Computed values

Crystal, Space group, Case, Theory, Remark, Result, measured
hexagonal calcium phosphide (CaP), P6̄2m, -, r²SCAN, -, r2SCAN high-frequency relative permittivity 7.27, -
orthorhombic Er-Ag-Ga compound Er₃Ag₂Ga₉ (123), Immm, -, r²SCAN, -, γ_surf 0.92 J/m², -
monoclinic Sc₆GeS₅, C2/m, -, "phonons alone in r2SCAN, at 300 K", -, conduction-electron mean free path at 300 K calculated with r2SCAN plus any correction for spin-orbit interaction 5.3 nm; resistivity due to electron-phonon scattering at 300 K 24.76 uOhm cm, -
rhombohedral Ho-Tm-Co compound Ho₂Tm₂Co₃, R3̄m, -, "Meep, on r2SCAN", -, dense-line contrast of the mask 93.1 %; mask's best-focus shift between two pitches 9.8 nm, -
monoclinic barium yttrium oxide (Ba₅YO₆), C2/m, -, r²SCAN, -, compression modulus 82 GPa, -
monoclinic AgBi₂Se₃Cl, C2/m, -, r2SCAN+rVV10, -, magnetic moment 0.00 μ_B/atom, -
Sr4PdO6, R-3c, -, "AMSET without the carriers' screening of phonons (r2SCAN's bands fitted to HSE06's, with spin-orbit coupling)", -, "fraction of hole scattering due to polar phonons in the pure crystal at 900 K 99 %; best-to-worst-axis S²σ ratio at 900 K from AMSET, at the hole concentration that maximises the best-axis S²σ 1.4; maximum p-type power factor along the best axis at 900 K from AMSET 1.5 μW/(cm K²); p-type conductivity at p = 10¹⁹ cm⁻³ and 900 K (AMSET) 0.00 S/cm; hole mobility at p = 10¹⁹ cm⁻³ and 900 K (AMSET) 0.0 cm² V⁻¹ s⁻¹", -
tetragonal cesium cadmium tin telluride (Cs₂CdSnTe₄), I4̄2m, -, "AMSET (r2SCAN's bands fitted to HSE06's, with spin-orbit coupling)", -, AMSET-calculated electron mobility μ_e at 300 K 49.1 cm² V⁻¹ s⁻¹; n-type PF_max at 300 K calculated with AMSET 5.7 μW/(cm K²); AMSET-predicted Seebeck coefficient α at 300 K for 10¹⁹ cm⁻³ electron doping -194 μV K⁻¹; peak n-type ZT at 300 K with an assumed lattice thermal conductivity 0.15; AMSET electron mobility along the second-best axis at 300 K 51 cm² V⁻¹ s⁻¹; inverse electron lifetime due to polar phonons in the impurity-free crystal at 300 K 84.1 per ps, -
hexagonal Ta-Al compound TaAl₅, P6₃22, -, r²SCAN, -, intermediate principal plasma energy normalized to the largest 0.90; flat-surface solar absorptance 41 %; luminous transmittance in daylight (10 nm film) 14 %; plasmonic figure of merit −ε′/ε″ at 633 nm 0.00; reflectivity at 633 nm 55 %; polarised reflectance contrast ΔR at 633 nm 3 points, -
monoclinic lutetium rhenium oxide (Lu₅Re₂O₁₂), C2/m, -, r²SCAN, -, calculated band gap 0.12 eV, -
orthorhombic SrBiO₂Br, Cmcm, -, rev-vdW-DF2, -, mean atomic volume 21.1 Å^3/atom, volume = 20.88 Å³/atom (diffraction)
rhombohedral bismuth indium selenide (Bi₃InSe₆), R3m, "temperature: 900, bands: hse06", "Boltzmann transport at a constant relaxation time (r2SCAN's bands fitted to HSE06's, with spin-orbit coupling)", -, undoped Seebeck coefficient at 900 K -122 μV K⁻¹, -
Pd3Pb2Sb, P63/mmc, spin-orbit: if heavy, "the Boltzmann equation for a metal (r2SCAN, scaled by Ziman's formula, with PBEsol's spin-orbit correction)", -, "phonon-limited resistivity at 77 K from the Ziman formula (r2SCAN, including any spin-orbit correction) 6.17 uOhm cm", -
orthorhombic magnesium phosphide (MgP₂), Pna2₁, -, r²SCAN, -, density 2.07 g cm⁻³; decomposition energy (negative if stable) 63 meV per atom; cohesive energy (E_coh) 3.31 eV atom⁻¹, -
TiVO4, C2221, -, r2SCAN+U, -, ΔE_f -2.85 eV atom⁻¹, -
cubic GeSe₂, Fd3̄m, temperature: 300, HSE06, k-mesh untested, "HSE06 BTE lattice thermal conductivity κ_L in the best-conducting direction at 300 K 2.26 W/(m K); orientation-averaged phonon thermal conductivity at 300 K excluding phonon-isotope scattering (BTE with the HSE06 hybrid functional) 2.27 W/(m K); HSE06 lattice thermal conductivity in the a direction at 300 K from the phonon BTE 2.26 W/(m K); κ_L along b at 300 K (BTE, HSE06) 2.26 W/(m K); lattice thermal cond. κ_latt ∥ c (T = 300 K, HSE06, Boltzmann eq.) 2.26 W/(m K)", -
orthorhombic Sc-Pd-Ga compound ScPdGa (101), Pnma, -, r²SCAN, -, electron work function 3.73 eV, -
hexagonal yttrium indium nitride (Y₄InN₃), P6₃/mmc, -, Boltzmann equation in r2SCAN, "without scattering by electrons; metallic, and in good metals electrons carry most of the heat; the lattice part leaves out scattering by electrons, so may be too high", "electronic part of the thermal conductivity (WF law, r2SCAN, 300 K) 25.00 W/(m K); lattice thermal conductivity anisotropy ratio κ_max/κ_min at 300 K (BTE, r2SCAN) 2.26; minimum over directions of the lattice thermal conductivity κ_l at 300 K from r2SCAN Boltzmann transport 3.46 W/(m K); κ_l,avg at T = 300 K (r²SCAN) 6.37 W/(m K)", -
monoclinic copper neptunium telluride (CuNpTe₂), P2₁/c, -, r²SCAN, -, G-modulus 28 GPa; Young's modulus of elasticity 70 GPa, -
rhombohedral SiTe₂, R3̄m, -, "Meep, on r2SCAN", -, wire-grid extinction ratio (ER) at λ = 365 nm 33.2 dB; wire-grid transmittance T at λ = 365 nm 63 %, -
kieserite-type CoSeO₄·H₂O, -, -, HSE06, -, calculated band gap 4.31 eV, -
MgPd2, Pnma, -, r²SCAN, -, "proportion of the positive part of the thermal expansion coefficient α at 300 K cancelled by phonons with Grüneisen parameter γ < 0, from the r2SCAN functional 0.00 %; r2SCAN full-QHA average linear CTE at 300 K 14.9 ×10⁻⁶ K⁻¹", -
rhombohedral silver molybdenum chloride (Ag₆MoCl₁₂), R3̄, (011̄2) facet, r²SCAN, -, γ_surf 0.15 J/m², -
orthorhombic Sc₃SiC₃, Cmcm, -, r²SCAN, -, density 3.56 g cm⁻³; decomposition energy (negative if stable) 11 meV per atom; cohesive energy (E_coh) 6.27 eV atom⁻¹; total DOS at the Fermi energy 0.25 per eV per atom, -